First-principles data

Task: estimate the PBE+D3(BJ) result for ordered Hf0.5Zr0.5S2 [C2/m, monoclinic] (biaxially strained by +1% in the (100) plane).
Answer: calculated minimum direct band gap 0.779 eV

Q: What does HSE06@PBE give for Zr2Au2Rb2PN3 [Fmm2, orthorhombic]?
A: The calculated minimum direct band gap is 1.089 eV.

Task: estimate the HSE06 result for LuYLa2O6 [P3m1, trigonal] (uniaxially strained by +1.5% along [11-20]).
Answer: calculated minimum direct band gap 5.130 eV

Q: What does GLLB-SC give for w-BN [P6_3mc, hexagonal] (uniaxially strained by +1% along [0001])?
A: The calculated minimum direct band gap is 10.84 eV.
Experimentally, BN (hexagonal (h-BN), P63/mmc) has a smallest direct gap of 6.4 eV (film, 300 K, photocurrent spectroscopy).

Task: estimate the HSE06 result for cubic BaSnO3 [Pm-3m].
Answer: calculated minimum direct band gap 2.449 eV
Experimentally, it has a smallest direct gap of 3.1 eV (cubic perovskite, single crystal, optical transmission).

Task: estimate the HSE06+D3(BJ) result for HfZrO4 [P-4m2].
Answer: calculated minimum direct band gap 6.125 eV

Task: estimate the PW91 result for PdLi2O2 [Immm, orthorhombic] (biaxially strained by +3% in the (100) plane).
Answer: calculated minimum direct band gap 1.630 eV

Task: estimate the HSE06@PBE result for LuSi2TaO8 [I-4, tetragonal] (biaxially strained by +2.4% in the (001) plane).
Answer: calculated minimum direct band gap 5.293 eV

Q: What does PBEsol give for Sn2Sc2O7 [Fd-3m, cubic] (under an applied pressure of 12 GPa)?
A: The calculated minimum direct band gap is 3.119 eV.

Q: What does PBEsol give for Si2GeO6 [C2, monoclinic]?
A: The calculated minimum direct band gap is 4.706 eV.

Q: What does GW (G0W0@PBE) give for WO3 [Pm-3m, cubic]?
A: The calculated minimum direct band gap is 2.137 eV.
In experiments on WO3 (P21/c), the smallest direct gap is 3.5 eV (direct optical gap, photoelectrochemical).

Task: estimate the HSEsol result for layered α-AlLiO2.
Answer: calculated minimum direct band gap 8.363 eV

Q: What does B3LYP give for B20 OsSi?
A: The calculated minimum direct band gap is 1.595 eV.
In experiments on it, the band gap is 0.34 eV (cubic).

Task: estimate the HSE06@PBE result for HfSi2N4 [R3m, rhombohedral].
Answer: calculated minimum direct band gap 3.676 eV

Q: What does PBE give for Sn4Se5S3 [Cm] (+1% uniaxial strain along [100])?
A: The calculated minimum direct band gap is 0.395 eV.

Q: What does LDA give for a sheet of ZrPI (+1% biaxial strain in its plane)?
A: The calculated minimum direct band gap is 1.813 eV.